## orthorhombic Zr2N (Pnnm)
r2SCAN results
formation energy per atom: -1.39 eV/atom

## orthorhombic LaYRu2Ge2Si4 (Amm2)
HSE06 results
formation energy per atom: -0.76 eV/atom

## tetragonal ordered BaHf0.5Zr0.5O3 (P4/mmm), (001) in-plane biaxial strain of -2.4%, no out-of-plane cell relaxation
HSE06 results
calculated VBM–CBM gap: 4.91 eV

## hexagonal Hf3TaN4 (P-6m2)
PBEsol results
formation energy per atom: -1.68 eV/atom

## hexagonal Mn5Fe (P-62m)
HSE06 results
lowest zone-center optical phonon frequency (negative if imaginary): -773.2 cm^-1

## trigonal BeZn2Te3 (P3m1)
rev-vdW-DF2 results
atomic volume: 26.8 Å³ per atom

## Si2CN4 (Aea2)
PET-MAD-S 1.6 (machine-learned potential) results
remark: without LO-TO splitting
highest-frequency Γ mode without LO–TO splitting: 2267 cm^-1

## orthorhombic RuB2, strained +1.5% in shear between [001] and [100]
HISS results
lowest zone-center optical phonon frequency (negative if imaginary): 166.2 cm^-1

## Ta2Se (P4/nmm), +2.4% uniaxial strain along [100], other dimensions held
HSE06+D3(BJ) results
calculated VBM–CBM gap: 0.00 eV
lab value: unstrained Ta2Se (P4/nmm): band gap 0 eV (a metal, no gap)

## half-Heusler ScAuSn
HSEsol results
calculated lowest direct bandgap: 1.713 eV

## monoclinic NiP2 (C2/c)
r2SCAN results
Debye characteristic temperature from elastic data: 553.2 K

## rhombohedral ordered Ba0.8Ca0.2Se (R-3m), strained +1.12% in shear between [0001] and [1-100]
PBEsol results
mean distance to the closest neighbouring atom: 3.173 Å
shortest center-to-vertex distance in the Se coordination polyhedron: 3.030 Å
largest Se–ligand distance in the first coordination shell: 3.260 Å